Formula; Symmetry; System; experiment; Theory; Remark; Result
Si3TeO8; C2, #5; same cell size and shape as TeSe3O8; -; DFT (LDA); -; calculated bandgap energy 2.8 eV
cadmium aluminum oxide Cd2Al2O5; R3m, #160; -; -; DFT-PBEsol; -; E_f -2.0 eV/atom
sodium calcium thallium silicide NaCaTlSi; F-43m, #216; -; -; mBJ; doubtful: the gap is so narrow that the bands may be inverted; reciprocal of the direction-averaged inverse hole effective mass 0.116 m_0
CsHgInF6; P312; -; -; OFR2; -; E_f -2.2 eV/atom
IrPO2F6; Cmmm; -; -; r2SCAN+D3(BJ); -; net spin moment 0.2 μB per atom
FePtPd2; P3m1; on the lattice of FeCoPd2; -; DFT-PBEsol; -; net spin moment 0.9 μB per atom
niobium rhodium boride NbRh3B; Pm-3m, #221; -; -; vdW-DF2; -; atomic volume 15 Å3/atom
indium gallium oxide InGaO3; Cmc21, #36; (010) biaxial strain, ε = +1%; -; SevenNet-l3i5+D3(BJ) (machine-learned potential); -; "total energy per atom referenced to zero strain 1.861 meV atom⁻¹; average of the two in-plane principal stresses (tension taken as positive) 2.323 GPa"
BiVO4; Cmcm; -; -; DD-r2SCANH; -; median optical transition energy E_med 7.862 eV
C14H4S12; P-1, #2; -; volume 15.67 Å³/atom (292 K, diffraction); r2SCAN+D3(BJ); -; atomic volume 15 Å3/atom
GeSn3S7Te; P3m1, #156; same cell size and shape as HfSn3S7Te; -; r2SCAN+rVV10; -; calculated bandgap energy 0.0 eV
Ba4As2O; I4mm, #107; -; -; hybrid DFT (HSE06); -; calculated min. direct gap 1.218 eV
CsSbN2; Fd-3m, #227; -; -; TASK; doubtful; reciprocal of the direction-averaged inverse hole effective mass 1.500 m_0
Cd5S2Se2Te; P1; Cm order with 47% unlike pairs; -; DFT (r2SCAN); -; atomic volume 23 Å3/atom
B7N5P2; R3m, #160; (11-20) biaxial strain, ε = -0.75%; -; BEEF-vdW; -; density of states within about 0.4 eV of the Fermi energy 0.048 states/eV per atom
Al5As2Sb3; R-3m, #166; -; -; BEEF-vdW; doubtful: it includes the strain energy of another functional's geometry; E_f 0.0 eV/atom
diarsenic triselenide (As2Se3); -; 2D slab, +1.2% equibiaxial in-plane strain; -; DFT-PBEsol; -; electron affinity (EA) 4.6 eV
Cs2NaVI6; P-3m1; -; -; hybrid DFT (HSE06); -; maximum atom-resolved spin moment 2.024 Bohr magnetons
intermetallic IrGa2; Fm-3m, #225; -; IrGa2 (Cmcm): volume 15.32 Å³/atom (diffraction); OFR2; -; atomic volume 17 Å3/atom
barium magnesium lead silicide Ba2Mg6PbSi2; Cm, #8; -; -; hybrid DFT (HSE06); -; density of states within about 0.4 eV of the Fermi energy 0.301 states/eV per atom
Ge3Sn4C3; R3m, #160; -; -; BLYP; -; density of states within about 0.2 eV of the Fermi energy 0.325 states/eV per atom
HfCo2Ni2Al3; P-4m2; -; -; DFT-PBEsol; -; calculated bandgap energy 0.0 eV
cobalt silver gallium antimonide Co2Ag2GaSb; P-6m2, #187; -; -; MACE-MPA-0 (machine-learned potential); -; "C44 19.91 GPa; ν_VRH 0.372; longitudinal sound velocity v_l (polycrystalline) 4.030 km/s; transverse elastic wave velocity in the polycrystal 1.822 km/s; θ_D from the mean sound velocity 245.0 K"
silver selenide AgSe; I4/m, #87; -; -; HSE12s; -; calculated bandgap energy 0.0 eV